| Compound | Symmetry | measured | Theory | Result |
|---|---|---|---|---|
| TlH3As4O12 | P1 | - | r2SCAN | formation energy from the elements -1.21 eV per atom |
| Rb₂CuF₅ | P4/mmm, tetragonal | - | HSE06 | calculated band gap 3.59 eV |
| Mg₃Au₂Al | Ibam, orthorhombic | - | r2SCAN | Au–Al nearest-neighbor distance 2.61 Å; Mg–Au nearest-neighbor distance 2.73 Å |
| Fr2Tl3Br5 | C2/m | - | r²SCAN+rVV10 shifted to the HSE06 gap | direct optical absorption onset E_onset at 1 μm⁻¹ 3.72 eV; calculated optical absorption onset relative to Eg 0.12 eV; direct optical absorption onset E_onset at 10 μm⁻¹ 4.30 eV; 589 nm absorption coefficient due to k-conserving transitions 0.00 per μm; ideal solar cell efficiency η (thickness L = 0.5 μm, direct absorption) 0.5 % |
| La₄Cu₃MoO₁₂ | P2₁/m, monoclinic | - | r2SCAN | band-gap shift per unit pressure -1.4 meV/GPa; calculated dE_g/d ln V 0.17 eV; calculated derivative of the smallest direct gap with respect to ln V 0.16 eV; logarithmic volume derivative of the magnetic moment 0.18; bulk modulus B 115 GPa |
| Sc5Co2In4 | Pbam | - | r2SCAN | Sc–Co nearest-neighbor distance 2.56 Å; Co–In nearest-neighbor distance 2.78 Å; Sc–In nearest-neighbor distance 2.99 Å |
| Nb₂Mn₃Pd | Ama2, orthorhombic | - | r2SCAN | Nb 4d orbital occupancy per atom 4.4; occupied Nb 4d band center relative to the Fermi level -1.82 eV; Mn 3d orbital occupancy per atom 5.6; occupied Mn 3d band center relative to the Fermi level -2.93 eV; Pd 4d orbital occupancy per atom 9.2; occupied Pd 4d band center relative to the Fermi level -4.12 eV |
| Ag₃Sc₃ZrSe₈ | R-3m, rhombohedral | - | r2SCAN | bulk modulus divided by modulus of rigidity 3.56; longitudinal sound velocity vL 3.76 km/s; transverse wave speed cT 1.70 km/s; Debye velocity 1.92 km/s; Debye temp. 200 K; lower limit of lattice thermal conductivity 0.49 W m-1 K-1 |
| C₁₂H₁₀O₂S₂ | P2₁/c, monoclinic | - | r²SCAN+rVV10 | energy above the convex hull 209 meV atom⁻¹; crystal binding energy relative to isolated atoms 5.02 eV per atom; ρ 1.56 g/cc |
| MnCo₄Sn₆ | Cm, monoclinic | - | r2SCAN | worst-axis resistivity scaling figure of merit ρ0 × λ 74.9 ×10⁻¹⁶ Ω m² |
| Ca3LaGa2 | Pmc21 | - | r2SCAN | bare intraband plasma frequency ħω_p 1.69 eV; minimum unscreened plasma energy over polarizations 1.51 eV; position of the lowest plasmon resonance 11.11 eV; localised surface plasmon Q factor (−ε1/ε2) for 633 nm light 0.33; αs (opaque sample) 45 %; visible light transmittance of a 10 nm film 32 % |
| Pd₇AuSb₂ | I4/mmm, tetragonal | - | r2SCAN | formation energy from the elements -0.29 eV per atom |
| Pr₂NCl₃ | Ibam, orthorhombic | - | r²SCAN shifted to the HSE06 gap | na(589 nm) 2.08; refractive index at 589 nm for light polarized along b 2.07; refractive index n in the crystallographic c direction at λ = 589 nm 2.13 |
| SrIn₂Bi | P4/mmm, tetragonal | - | r²SCAN+rVV10 | incompressibility 38 GPa |
| C10H14N3NaO5S | P-1 | - | r²SCAN+rVV10 | mean atomic volume 9.3 Å³ per atom |
| RhSb₃ | Im-3, cubic | formation enthalpy = -140 kJ/mol (give or take 0.022, by direct synthesis calorimetry) | r2SCAN | formation energy from the elements -0.44 eV per atom |
| K₂LiAlP₂ | Ibam, orthorhombic | - | r²SCAN shifted to the HSE06 gap | na(589 nm) 2.56; refractive index at 589 nm for light polarized along b 2.55; refractive index n in the crystallographic c direction at λ = 589 nm 2.65 |
| BaCa2F8 | C2/m | - | r2SCAN | mh* (∥ b) 2.5 m_0; m* of holes at 13° from the normal to (001) 13 m_0; effective mass of holes at 13° to the a-axis 16 m_0 |
| KAg3Br6 | Cmmm | - | r²SCAN+rVV10 | average K Bader charge 0.85 e; average Ag Bader charge 0.62 e; average Br Bader charge -0.45 e |
| C16H12ClFN2 | P-1 | - | r²SCAN+rVV10 | average C Bader charge 0.15 e; average H Bader charge 0.10 e; average N Bader charge -1.31 e; average Cl Bader charge -0.23 e; average F Bader charge -0.70 e |
| IrIn₅ | Pmma, orthorhombic | - | r2SCAN | ħω_p 4.72 eV; RMS Fermi velocity 7.68 ×10⁵ m/s; ρ·λ 17.8 ×10⁻¹⁶ Ω m²; smallest principal plasma frequency 3.56 eV; ωp,max 5.42 eV; resistivity × MFP along the best axis 13.7 ×10⁻¹⁶ Ω m² |
| V₂CuAl₃ | P6₃/mmc, hexagonal | - | r2SCAN | Cu–Al nearest-neighbor distance 2.44 Å; minimum V–V interatomic distance 2.77 Å |
| AgAu₈Ga₂ | C2/m, monoclinic | - | r2SCAN | reflectivity at 450 nm 61 %; reflectivity at 550 nm 75 %; reflectivity at 633 nm 79 %; reflectivity at 650 nm 79 % |
| Sr₂Ni₄Ga₃ | Cmce, orthorhombic | - | r2SCAN | hyperbolic spectral bandwidth Δ(ħω) 0.00 eV; mean imaginary dielectric constant ε₂ due to interband transitions at wavelengths of 800 to 2500 nm 41 |
| Mg₄ZrZn₅ | P4/mmm, tetragonal | - | r2SCAN | hyperbolic spectral bandwidth Δ(ħω) 0.00 eV; mean imaginary dielectric constant ε₂ due to interband transitions at wavelengths of 800 to 2500 nm 70 |
| RbPbPmCl₆ | P-31c, trigonal | - | r²SCAN+rVV10 | energy offset between the first and second valence bands 0.00 eV |
| Li2SrUF8 | I-4 | - | r²SCAN+U | energy above the convex hull 5 meV atom⁻¹; ρ 5.13 g/cc |
| Rb₂KInCl₄ | P2/m, monoclinic | - | r²SCAN+rVV10 | Rb 4p orbital occupancy per atom 6.0; centroid of the occupied Rb 4p PDOS (E_VBM = 0) -9.95 eV; K 3p orbital occupancy per atom 6.0; centroid of the occupied K 3p PDOS (E_VBM = 0) -12.60 eV; In 5s orbital occupancy per atom 1.9; centroid of the occupied In 5s PDOS (E_VBM = 0) -2.00 eV |
| ScTi₂Ta | P4/mmm, tetragonal | - | r2SCAN | imaginary dielectric function ε2 (interband only) at 0.5 eV 64; imaginary dielectric function ε2 (interband only) at 0.75 eV 61; imaginary dielectric function ε2 (interband only) at 1 eV 39; imaginary dielectric function ε2 (interband only) at 1.25 eV 28; imaginary dielectric function ε2 (interband only) at 1.5 eV 22; imaginary dielectric function ε2 (interband only) at 2 eV 18 |
| MnRh₃ | Pmmn, orthorhombic | - | r2SCAN | density of states at the Fermi energy 1.25 per eV per atom |
| BiZnCrO₅ | P2₁/c, monoclinic | - | r²SCAN+U | width of the fully spin-polarized energy window below the VBM 1.52 eV; CBM offset between the two spin channels 0.88 eV |
| Ba2TeSe5 | Cm | - | r²SCAN+rVV10 | energy above the convex hull 30 meV atom⁻¹; crystal binding energy relative to isolated atoms 3.79 eV per atom; ρ 5.37 g/cc; heat of formation with spin-orbit effects included -1.230 eV per atom |